Simulation summary

According to DFT-HSE06, BiHf2O3F5 (Cm) has a volume per atom of 11.8 Å³ per atom. At the DFT-r2SCAN level, Ba2TaO3N (Immm) shows a volume per atom of 16.2 Å³ per atom. According to DFT-r2SCAN, Li2Zr3Ge3 (P63/mcm) (no spin) has a volume per atom of 18.6 Å³ per atom. At the r2SCAN+rVV10 level, 3C-silicon carbide (F-43m) shows a volume per atom of 10.3 Å³ per atom. Experimentally, it has a volume of 10.35 Å³/atom (diffraction). According to DFT-r2SCAN, Hg2RhTaO6 (R32) has a volume per atom of 12.0 Å³ per atom. According to DFT-r2SCAN, Fe6Ga3As (P-6m2) has a volume per atom of 14.1 Å³ per atom. At the DFT-PBEsol level, Co3NiH (Pm-3m) shows a volume per atom of 8.7 Å³ per atom. At the DFT-r2SCAN level, BaBe3O4 (P6322) shows a volume per atom of 10.8 Å³ per atom. At the r2SCAN+U level, Cs2NiCoO4 (I-4) shows a volume per atom of 17.7 Å³ per atom. According to r2SCAN+rVV10, Cs2NbClF6 (Fmm2) has a volume per atom of 26.0 Å³ per atom. At the DFT-PBEsol level, divanadium nitride (Pnnm) shows a volume per atom of 10.1 Å³ per atom. At the r2SCAN+rVV10 level, Ba2CuPdO4 (Pmma) shows a volume per atom of 16.7 Å³ per atom. At the r2SCAN+rVV10 level, Cs3Zr2Cl9 (P63/mmc) shows a volume per atom of 29.9 Å³ per atom. At the DFT-r2SCAN level, Co2Pt8As (P4/mmm) shows a volume per atom of 15.3 Å³ per atom. According to r2SCAN+U, Ba2CrO3 (Immm) has a volume per atom of 17.4 Å³ per atom. According to DFT-r2SCAN, CaCrP (Pnma) has a volume per atom of 19.1 Å³ per atom.